{"formula": "CaCu₂Si", "sg": "#194", "xc": "PET-MAD-S 1.6 (machine-learned potential)", "remark": "without LO-TO splitting", "highest-frequency Γ mode without LO–TO splitting [cm⁻¹]": 357}
{"formula": "Ga₂Se₂Te", "sg": "#166", "xc": "rVV10", "lowest optical phonon frequency at Γ (imaginary shown as negative) [cm⁻¹]": -45.22}
{"formula": "BaSrZnP₂", "sg": "#36", "xc": "PBE0", "Debye temperature from elastic wave velocities [K]": 279.9}
{"formula": "MgSc₂HfO₆", "sg": "#146", "xc": "DFT-PBEsol", "remark": "doubtful", "average electron effective mass [mₑ]": 2.12}
{"formula": "In₂SeBr₃Cl", "sg": "#42", "xc": "SCAN+rVV10", "energy of mixing ΔE_mix (reference states: In₂SeCl₄ and In₂SeBr₄, both in space group I4/mmm) [meV/atom]": 2.065}
{"formula": "RbAuICl", "sg": "#8", "case": "lattice parameters set to KAuICl values", "xc": "DFT-PBEsol", "remark": "without LO-TO splitting", "highest-frequency Γ mode without LO–TO splitting [cm⁻¹]": 328}
{"formula": "LuSi", "sg": "Cmcm", "xc": "LAK", "remark": "doubtful: it includes the strain energy of another functional's geometry", "formation energy from the elements [eV atom⁻¹]": -0.76}
{"formula": "ferroelectric LiNbO₃", "sg": "#161", "case": "under uniaxial strain of +1.2% in the [0001] direction", "xc": "DFT-PBEsol", "lowest optical phonon frequency at Γ (imaginary shown as negative) [cm⁻¹]": 148.6, "lattice thermal conductivity (κxx + κyy + κzz)/3 at 300 K [W m-1 K-1]": 3.973, "κ_lat ⊥ c at 300 K [W m-1 K-1]": 3.524, "κph ∥ c at 300 K [W m-1 K-1]": 4.870, "direction-averaged lattice contribution to the thermal conductivity at 300 K with every element isotopically pure [W m-1 K-1]": 3.979, "experiment": "unstrained LiNbO3 (R3c): thermal conductivity 4.434 W/(m K) (295 K), thermal conductivity 4.5 W/(m K) (single crystal, in the basal plane, 300 K), thermal conductivity 4.4 W/(m K) (single crystal, along c, 300 K)"}
{"formula": "Mg₂Hg₂S₃Se", "sg": "#160", "case": "(112̄0) biaxial strain, ε = -2%", "xc": "MACE-MPA-0 (machine-learned potential)", "lowest optical phonon frequency at Γ (imaginary shown as negative) [cm⁻¹]": 18.01}
{"formula": "MnPd₂PtO₆", "sg": "#65", "xc": "PBEsol+DMFT", "calculated band gap [eV]": 0.00}
{"formula": "Ru₂AgCu₅", "sg": "#123", "xc": "HISS+SOC", "calculated band gap [eV]": 0.00}
{"formula": "Al₂NP", "sg": "#160", "xc": "PBE0", "calculated min. direct gap [eV]": 1.080}